Calculated properties

When cuprous nitrate (CuNO₃) (No. 167) is calculated with HSE12s, the theoretical smallest direct gap is 1.883 eV.

We ran DFT-r2SCAN on CaAg₂S₂ (No. 164) (remark: without LO-TO splitting) and found that its highest zone-center phonon is 260 cm-1.

We ran LDA+SOC on chi-WCo₃ (-3% uniaxial strain along [0001]) and found that its theoretical band gap is 0.00 eV.

When Mg₂Hg₃Zn₃S₈ (No. 156) is calculated with DFT (LDA) (remark: doubtful: it includes the strain energy of another functional's geometry), the formation energy is -0.76 eV/atom.

When W₆AlGe (No. 200) is calculated with DFT-PBEsol, the lowest optical phonon at the zone centre (negative if imaginary) is 111.2 cm⁻¹.

We ran DFT-PBEsol on AlGaS3 (Cc) and found that its theoretical band gap is 2.21 eV.

We ran DFT-PBEsol on MgZnS₂ (No. 166) and found that its lowest optical phonon at the zone centre (negative if imaginary) is 85.49 cm⁻¹, its mean electronic relative permittivity is 5.177, its long-wavelength refractive index (mean over directions) is 2.275 and its birefringence (extraordinary less ordinary index) is 0.534.

When In3Ga2As4Sb (R3m) (+2% biaxial strain in the (0001) plane) is calculated with MACE-MPA-0 (machine-learned potential), the energy relative to the unstrained cell is 6.509 meV/atom and the mean in-plane stress, positive in tension is 1.793 GPa.

When MgSc₂GeO₆ (No. 146) is calculated with SevenNet-0+D3(BJ) (machine-learned potential), the shear modulus (Hill average) is 79.38 GPa, the Young's modulus (Hill average) is 205.3 GPa, the elastic constant C11 is 303.6 GPa, the elastic constant C12 is 146.8 GPa, the elastic constant C13 is 100.0 GPa and the elastic constant C33 is 222.2 GPa.

We ran SevenNet-0 (machine-learned potential) on KLi₂SbS₄ (No. 121) and found that its volume is 24.6 Å³/atom.

We ran DFT-HSE06 on Ru₂CuNi (No. 25) (on the lattice of Ru2PtNi) and found that its theoretical band gap is 0.00 eV.

We ran DFT-PBEsol on BaMgTe₂ (No. 160) and found that its formation energy is -1.24 eV/atom.

When Cs2Bi2O5 (P1) (-1.5% uniaxial strain along [100]) is calculated with DFT-r2SCAN, the long-wavelength refractive index (mean over directions) is 1.905.

We ran DFT-PBEsol on Rb₂Cd₂F₄BrCl (No. 107) and found that its electron effective mass is 0.42 m_e.

We ran B1WC on inverse perovskite potassium auride oxide and found that its theoretical smallest direct gap is 1.630 eV.

When Pb₃SnTe₄ (No. 12) is calculated with DFT (LDA), the elastic Debye temperature is 206.4 K.

When gallium(II) oxide (GaO) (No. 44) is calculated with PET-OMAD-S (machine-learned potential), the volume is 15.4 Å³/atom.

As measured, MgZn3Te4 (alloy, F-43m) has a band gap of 2.4 eV (UV-vis-NIR transmittance). We ran rev-vdW-DF2 on MgZn₃Te₄ (No. 38) and found that its theoretical smallest direct gap is 1.125 eV.

When PdGeS₄ (No. 10) (at 2 GPa) is calculated with r²SCAN+rVV10, the lowest optical phonon at the zone centre (negative if imaginary) is 128.6 cm⁻¹.

When RuB (I41md) is calculated with DFT-PBEsol, the density of states within about 0.2 eV of the Fermi level is 0.636 states/eV per atom, the mean Fermi velocity is 3.151 10⁵ m/s, the Drude plasma energy (mean over directions) is 4.680 eV, the Drude plasma energy (in the basal plane) is 5.065 eV, the Drude plasma energy (along c) is 3.794 eV and the resistivity times mean free path, ρλ (mean over directions) is 9.571 10⁻¹⁶ Ω m².

We ran DFT-r2SCAN on RuGe₂ (No. 12) (-1% uniaxial strain along [100]) (remark: without LO-TO splitting) and found that its highest zone-center phonon is 336 cm-1.

Experimentally, unstrained MnCo2Al (Fm-3m) has a saturation moment per atom of 1.002 μB (polycrystal, 4.2 K, magnetisation at 70 kOe). When L21 MnCo₂Al (+2.4% biaxial strain in the (111) plane) is calculated with OFR2, the magnetic moment is 1.01 μB/atom.

When Ba₂IrNiO₆ (No. 225) (+1% biaxial strain in the (001) plane) is calculated with DFT-HSE06, the theoretical band gap is 1.67 eV.

When V₄Al₃ (No. 139) is calculated with PBEsol+DMFT, the theoretical band gap is 0.00 eV.